First-principles data

formula & symmetry & theory & remark & calculated band gap [eV] & experiment \\
\hline
Sr15MnGe16O48 & Cm & DFT-r2SCAN & - & 1.14 & - \\
Sr5Si3 & I4/mcm & DFT-HSE06 & - & 0.00 & - \\
HgIn$_{2}$Se$_{3}$ & No. 51 & DD-r²SCANH with spin-orbit coupling & - & 1.29 & - \\
BiSbS$_{3}$ & No. 62 & DFT-HSE06 & - & 1.71 & - \\
Cu6MgS6 & R-3m & DFT-HSE06 & - & 0.00 & - \\
HgZn$_{2}$Se$_{3}$ & No. 44 & G0W0 with spin-orbit coupling & - & 1.35 & - \\
CsSrAsTe$_{3}$ & No. 14 & DFT-HSE06 & - & 1.59 & - \\
Cs$_{12}$PdIr$_{3}$F$_{28}$ & No. 71 & DFT-r2SCAN & - & 0.59 & - \\
ordered Mg$_{0.2}$Zn$_{0.8}$O & No. 156 & DD-r²SCANH with spin-orbit coupling & - & 3.78 & Mg0.2Zn0.8O (wurtzite, P63mc): band gap 3.58 eV (film, 300 K, UV-Vis transmittance and reflectance) \\
CsSi$_{2}$BO$_{6}$ & No. 142 & DFT-r2SCAN & - & 6.05 & - \\
Rb$_{2}$ZnGeTe$_{4}$ & No. 15 & DFT-HSE06 & - & 1.25 & - \\
Pr$_{17}$Dy$_{6}$LuO$_{36}$ & No. 1 & DFT-r2SCAN & 4f levels left out & 4.39 & - \\
(NS2)(AsF6) & C2/m & DFT-HSE06 & - & 3.34 & - \\
HgZnSeS & R3m & r²SCAN+rVV10 & - & 0.61 & - \\
Hg$_{8}$Zn$_{3}$MnTe$_{12}$ & No. 1 & DFT-HSE06 & - & 0.77 & - \\
Ca3Y2Si3O12 & Pnma & DFT-HSE06 & - & 6.46 & - \\
Lu$_{6}$MnIn$_{5}$O$_{18}$ & No. 8 & r²SCANh & - & 2.74 & - \\
Mg$_{2}$CdSe$_{3}$ & No. 36 & G0W0 with spin-orbit coupling & - & 3.54 & - \\
Sr$_{3}$Cu$_{2}$Sc$_{2}$O$_{5}$S$_{2}$ & No. 139 & DD-r²SCANH with spin-orbit coupling & - & 3.75 & band gap 3.11 eV (powder, diffuse reflectance) \\
BaErAgSe$_{3}$ & No. 63 & DFT-HSE06 & 4f levels left out & 2.04 & - \\
antiperovskite Sr3PbO & Pm-3m & DFT-HSE06 & without spin-orbit coupling & 0.15 & - \\
BeSO4 & I-4 & DFT-HSE06 & - & 9.22 & - \\
Ba$_{3}$Hf$_{2}$O$_{7}$ & No. 139 & TASK & - & 4.94 & - \\
Ag$_{2}$HgSiSe$_{3}$S & No. 8 & DD-RSH-CAM with spin-orbit coupling & - & 1.36 & - \\
CuAu-ordered GaAlAs2 & P-4m2 & HSEsol & - & 1.83 & - \\
Ca2ZrTiGe2O10 & P-1 & r²SCAN+rVV10 & - & 3.68 & - \\
zincochromite (zinc chromite) & - & DFT-HSE06 & - & 4.61 & - \\
Ag7CuZn16B8O32 & I-42m & r²SCANh & - & 0.97 & - \\
hexagonal antiperovskite Ba$_{3}$SbN & No. 194 & r²SCANh & - & 1.60 & - \\
rhombohedral arsenic telluride & - & DFT-HSE06 & - & 0.52 & As2Te3 (monoclinic, C2/m): band gap 1.0 eV (0 K) \\
Zn$_{8}$RuTa$_{7}$O$_{28}$ & No. 1 & DFT-r2SCAN & - & 1.27 & - \\
ZnSc$_{2}$S$_{4}$ & No. 227 & DFT-HSE06 & - & 1.54 & optical gap 2.1 eV (at 300 K, by optical measurement) \\